Calculations on lanthanum nickel borocarbide (LaNi₂B₂C) (I4/mmm, tetragonal) (lattice fixed to that of LaIr₂B₂C) with PBEsol+DMFT yield a computed band gap of 0.00 eV.

Calculations on MgPtNiZn (I4̄m2, tetragonal) with AM05 yield a density of states within about 0.2 eV of the Fermi energy of 0.278 states/eV per atom and a mean carrier speed at the Fermi energy of 8.347 10⁵ m/s.

Calculations on Ni3Sb (I4/mmm) with PET-OMat-S (machine-learned potential) yield a G_Hill of 44.24 GPa, a Young's modulus E in the Hill approximation of 121.8 GPa, an elastic stiffness constant C11 of 215.5 GPa, an elastic stiffness constant C12 of 125.4 GPa, an elastic stiffness constant C13 of 152.2 GPa and an elastic stiffness constant C33 of 192.4 GPa.

With BEEF-vdW, we obtain for MgNbZn₂ (Fm3̄m, cubic) a density of states within about 0.2 eV of the Fermi energy of 1.053 states/eV per atom, a mean carrier speed at the Fermi energy of 2.665 10⁵ m/s, an isotropically averaged Drude plasma energy of 4.319 eV and a mean ρ_0 × λ over crystal directions of 10.28 10⁻¹⁶ Ω m².

Calculations on YLiSSe (Cmm2, orthorhombic) with PBEsol yield a mean electronic dielectric constant ε_∞ of 6.690 and a long-wavelength index of refraction (isotropic average) of 2.587.

Calculations on Sc₃CoNiZn (I4/mmm, tetragonal) with PBEsol yield a bulk modulus B_0 of 107 GPa.

With PET-MAD-S 1.6 (machine-learned potential), we obtain for Zn₂SnGeN₄ (Pc, monoclinic) an E_form of -0.25 eV/atom.

With LDA, we obtain for CaS3 (Aea2) a computed direct gap E_g,dir of 0.592 eV.

With r²SCAN+rVV10, we obtain for Mg₂SiGeSb₄ (I4̄, tetragonal) a volume per atom of 30.5 Å³/atom.

With PBEsol, we obtain for YTiNO2 (I212121) a harmonic mean of the directional hole effective masses of 0.857 m0, a G_Hill of 100.0 GPa, a Young's modulus E in the Hill approximation of 257.6 GPa, a Voigt-Reuss-Hill Poisson ratio ν_VRH of 0.288 and an aggregate compressional wave velocity V_P of 7.905 km/s.

Calculations on ordered W₀.₅Mo₀.₅Al (Pm, monoclinic) with LDA yield a density of states within about 0.2 eV of the Fermi energy of 0.513 states/eV per atom.

With PBEsol, we obtain for ordered GaP₀.₈Sb₀.₂ (I4̄m2, tetragonal) an average electron effective mass of 0.13 m0.

With LAK, we obtain for Be₂HF₃ (C2, monoclinic) a harmonic mean of the directional hole effective masses of 1.781 m0.

With LDA, we obtain for Ag₅F₄Br (I4/m, tetragonal) a computed band gap of 0.00 eV.

With PET-OMat-S (machine-learned potential), we obtain for MnAu₂Ga (Fm3̄m, cubic) (lattice fixed to that of MnCu₂Ga) (remark: without LO-TO splitting) a highest Γ-point phonon frequency of 281 cm^-1.

Calculations on TiCu₅ (F4̄3m, cubic) with PBEsol yield a density of states within about 0.2 eV of the Fermi energy of 0.707 states/eV per atom, a G_Hill of 70.18 GPa, a Young's modulus E in the Hill approximation of 183.9 GPa, an elastic stiffness constant C11 of 238.8 GPa, an elastic stiffness constant C12 of 122.8 GPa and an elastic stiffness constant C44 of 79.75 GPa.

Calculations on LaPd₂As₂ (Fmmm, orthorhombic) with PBEsol yield a density of states within about 0.4 eV of the Fermi energy of 0.357 states/eV per atom, a G_Hill of 43.38 GPa, a Young's modulus E in the Hill approximation of 116.1 GPa, a highest Γ-point phonon frequency of the simulation cell of 244.0 cm^-1, a Voigt-Reuss-Hill Poisson ratio ν_VRH of 0.338 and an aggregate compressional wave velocity V_P of 4.497 km/s.

With PBEsol, we obtain for fergusonite lanthanum niobate ((010) in-plane biaxial strain of -2%) a computed band gap of 3.55 eV. Experimentally, unstrained LaNbO4 (monoclinic fergusonite, C2/c) has a band gap of 4.35 eV (powder, UV-vis diffuse reflectance).

With WC, we obtain for NaAgCdGeSe₄ (I4̄, tetragonal) (remark: doubtful) a harmonic mean of the directional hole effective masses of 0.264 m0.

Calculations on ordered Sc₀.₅Al₀.₅N (I4₁/amd, tetragonal) ((110) in-plane biaxial strain of -3%) with PBEsol (remark: doubtful) yield a static ε_r of 75.0.

With HSE06, we obtain for HfTaInAl (P4mm, tetragonal) a volume per atom of 18.9 Å³/atom.

With HSE06, we obtain for W₂Pt (I4/mcm, tetragonal) a computed band gap of 0.00 eV.

Calculations on Sn3O4 (P21/c) (+2% uniaxial strain along [001], other dimensions held) with r2SCAN yield a computed band gap of 2.13 eV. As measured, Sn3O4 (P21/c) has a band gap of 2.46 eV (powder, nanostructure, UV-vis diffuse reflectance).

With HSE12s, we obtain for Zr₂Ti₂CoIrSi₄ (C222, orthorhombic) a volume per atom of 15.7 Å³/atom.